compound & symmetry & system & method & remark & result & observed \\
\hline
C$_{12}$H$_{6}$N$_{2}$O$_{2}$S$_{2}$ & P2$_{1}$/c, #14 & - & rVV10 & doubtful & electron effective mass 3.17 m_0 & - \\
As2SnTeSe4 & P1 & on the lattice of Sb2SnTeSe4 & r2SCAN & - & calculated E$_{g}$ (direct) 1.264 eV & - \\
Mg6Zn3HgS2Te8 & Cm & - & GLLB-SC & - & calculated energy band gap 1.26 eV & - \\
TiN & P-6m2 & - & HSE06 & - & N(E) within ~0.2 eV of E$_{F}$ 0.105 states/eV per atom; spin polarization near the Fermi level -16.35 %; largest atomic spin magnetic moment 0.779 μ_B & - \\
SrAl$_{2}$P$_{2}$ & P6$_{3}$/mmc, #194 & - & HSE06 & - & calculated energy band gap 0.71 eV & - \\
In$_{2}$AlPAs$_{2}$ & Imm2, #44 & - & rev-vdW-DF2 & doubtful: it includes the strain energy of another functional's geometry & formation energy -0.30 eV/atom & - \\
Zr$_{2}$S$_{3}$ & C2/m, #12 & uniaxially strained by -0.75% along [100] & BLYP & - & N(E) within ~0.2 eV of E$_{F}$ 0.491 states/eV per atom & - \\
Li$_{5}$AsO$_{5}$ & C2/m, #12 & - & LDA & doubtful & direction-averaged hole mass m$_{h}$ (harmonic mean) 1.520 m_0 & - \\
Pd$_{2}$Fe$_{3}$Co$_{2}$ & Imm2, #44 & - & PBEsol & - & mean atomic volume 12.2 Å³/atom & - \\
InRuO$_{3}$ & Pnma, #62 & - & WC & doubtful: it includes the strain energy of another functional's geometry & formation energy -1.20 eV/atom & - \\
C6H6BIO2 & P-1 & at 1.5 GPa & HSE06+D3 & - & mean atomic volume 10.8 Å³/atom & C6H6BIO2 (P-1) at ambient pressure: volume = 12.37 Å³/atom (193 K, diffraction) \\
Ti$_{2}$GaC & R3m, #160 & uniaxially strained by -1% along [1$\bar{1}$00] & HISS+SOC & - & calculated energy band gap 0.00 eV & - \\